First-principles data

Experiment gives Sn (Fd-3m) a C11 of 69 GPa (cubic, single crystal), a C12 of 29.3 GPa (semiconducting form) and a C44 of 36.2 GPa (semiconducting form). Experiment gives Sn (I41/amd) a Young's modulus of 44.3 GPa (298 K) and a Poisson's ratio of 0.34 (polycrystal, rolled). Experiment gives Sn (tetragonal, I41/amd) a shear modulus of 18 GPa (298 K). α-Sn was studied in DFT (PBEsol), where its shear modulus (Hill average) equals 22.06 GPa, its Young's modulus (Hill average) equals 56.31 GPa, its elastic constant C11 equals 62.39 GPa, its elastic constant C12 equals 31.73 GPa, its elastic constant C44 equals 28.15 GPa and its Poisson's ratio (Hill average) equals 0.276.
Within DFT (PBEsol), RbO<sub>3</sub>Cl (space group R3m) (keeping the RbO<sub>3</sub>Br lattice) is found to have a shear modulus (Hill average) of 8.87 GPa, a Young's modulus (Hill average) of 22.24 GPa, an elastic constant C11 of 31.43 GPa, an elastic constant C12 of 9.74 GPa and an elastic constant C13 of 10.67 GPa.
Within PET-OMAD-S (machine-learned potential), AlSrGeH (space group P3m1) is found to have a shear modulus (Hill average) of 37.56 GPa, a Young's modulus (Hill average) of 90.26 GPa, an elastic constant C11 of 130.9 GPa, an elastic constant C12 of 41.15 GPa, an elastic constant C13 of 22.84 GPa and an elastic constant C33 of 59.07 GPa.
Within PET-OMAD-S (machine-learned potential), Al<sub>3</sub>Cu (space group I4/mmm) is found to have a shear modulus (Hill average) of 27.37 GPa, a Young's modulus (Hill average) of 74.50 GPa, an elastic constant C11 of 130.1 GPa, an elastic constant C12 of 77.65 GPa, an elastic constant C13 of 59.27 GPa and an elastic constant C33 of 151.7 GPa.
SnGaCaH (space group P3m1) was studied in PET-OMAD-S (machine-learned potential), where its shear modulus (Hill average) equals 25.30 GPa, its Young's modulus (Hill average) equals 63.97 GPa, its elastic constant C11 equals 98.68 GPa, its elastic constant C12 equals 36.56 GPa, its elastic constant C13 equals 28.32 GPa and its elastic constant C33 equals 49.76 GPa.
antiperovskite Sr<sub>3</sub>NSb (space group Pm-3m) was studied in DFT (PBEsol), where its shear modulus (Hill average) equals 41.31 GPa, its Young's modulus (Hill average) equals 97.32 GPa, its elastic constant C11 equals 111.2 GPa, its elastic constant C12 equals 19.96 GPa, its elastic constant C44 equals 38.68 GPa and its highest zone-centre vibration of the computed cell equals 238.7 cm⁻¹.
Within DFT (PBEsol), delafossite AlCuO<sub>2</sub> (space group R-3m) is found to have a shear modulus (Hill average) of 82.27 GPa, a Young's modulus (Hill average) of 214.5 GPa, an elastic constant C11 of 301.8 GPa, an elastic constant C12 of 76.85 GPa and an elastic constant C13 of 94.27 GPa.
defect chalcopyrite Al<sub>2</sub>HgS<sub>4</sub> was studied in PET-MAD-S 1.6 (machine-learned potential), where its shear modulus (Hill average) equals 23.74 GPa, its Young's modulus (Hill average) equals 60.24 GPa, its elastic constant C11 equals 62.64 GPa, its elastic constant C12 equals 29.43 GPa, its elastic constant C13 equals 36.18 GPa and its elastic constant C33 equals 63.06 GPa.
When ZnS (F-43m) at ambient pressure is measured, the shear modulus is 31.5 GPa (295 K, Voigt-Reuss-Hill average of measured elastic constants) and the Young's modulus is 74 GPa (polycrystal, standard CVD). When ZnS (cubic, F-43m) at ambient pressure is measured, the C44 is 44.6 GPa. When ZnS (sphalerite, F-43m) at ambient pressure is measured, the C12 is 65 GPa (single crystal, 298 K) and the Poisson's ratio is 0.29 (CVD material). When ZnS (zincblende, F-43m) at ambient pressure is measured, the C11 is 104.6 GPa (300 K). Within PET-OMAD-S (machine-learned potential), zincblende ZnS (space group F-43m) (P = 10 GPa) is found to have a shear modulus (Hill average) of 30.48 GPa, a Young's modulus (Hill average) of 84.31 GPa, an elastic constant C11 of 142.7 GPa, an elastic constant C12 of 109.1 GPa, an elastic constant C44 of 45.40 GPa and a Poisson's ratio (Hill average) of 0.383.
Within SevenNet-l3i5 (machine-learned potential), Co<sub>2</sub>RhTa (space group P4/mmm) is found to have a shear modulus (Hill average) of 58.92 GPa, a Young's modulus (Hill average) of 162.1 GPa, an elastic constant C11 of 311.3 GPa, an elastic constant C12 of 183.1 GPa, an elastic constant C13 of 183.3 GPa and an elastic constant C33 of 250.3 GPa.
FeSi-type RuSi was studied in PET-OMAD-S (machine-learned potential), where its shear modulus (Hill average) equals 90.74 GPa, its Young's modulus (Hill average) equals 237.0 GPa, its energy relative to the CsCl type structure equals 13.34 meV/atom, its Poisson's ratio (Hill average) equals 0.306, its longitudinal speed of sound in a polycrystal equals 6.241 km/s and its transverse speed of sound in a polycrystal equals 3.301 km/s.
Within DFT (PBEsol), SrGaSiH (space group P3m1) is found to have a shear modulus (Hill average) of 45.13 GPa, a Young's modulus (Hill average) of 106.5 GPa, an elastic constant C11 of 153.9 GPa, an elastic constant C12 of 35.85 GPa and an elastic constant C13 of 24.43 GPa.
Within PET-OMAD-S (machine-learned potential), half-Heusler CoZrAs is found to have a shear modulus (Hill average) of 79.91 GPa, a Young's modulus (Hill average) of 203.5 GPa, an elastic constant C11 of 263.9 GPa, an elastic constant C12 of 92.38 GPa, an elastic constant C44 of 76.22 GPa and a Poisson's ratio (Hill average) of 0.273.
As measured, GaAgSe2 (I-42d) has a C11 of 80.1 GPa (inelastic neutron scattering), a C12 of 51.6 GPa (inelastic neutron scattering) and a C13 of 52.6 GPa (inelastic neutron scattering). chalcopyrite GaAgSe<sub>2</sub> was studied in DFT (PBEsol), where its shear modulus (Hill average) equals 18.55 GPa, its Young's modulus (Hill average) equals 50.50 GPa, its elastic constant C11 equals 79.06 GPa, its elastic constant C12 equals 53.81 GPa and its elastic constant C13 equals 52.12 GPa.
Within PET-MAD-S 1.6 (machine-learned potential), MgSrSi (space group P-6m2) is found to have a shear modulus (Hill average) of 25.75 GPa, a Young's modulus (Hill average) of 62.77 GPa, an elastic constant C11 of 93.07 GPa, an elastic constant C12 of 31.39 GPa, an elastic constant C13 of 15.17 GPa and an elastic constant C33 of 48.44 GPa.
Within PET-OMAD-S (machine-learned potential), A15 AuTa<sub>3</sub> is found to have a shear modulus (Hill average) of 67.88 GPa, a Young's modulus (Hill average) of 182.4 GPa, an elastic constant C11 of 357.2 GPa, an elastic constant C12 of 113.6 GPa, an elastic constant C44 of 44.92 GPa and a Poisson's ratio (Hill average) of 0.344.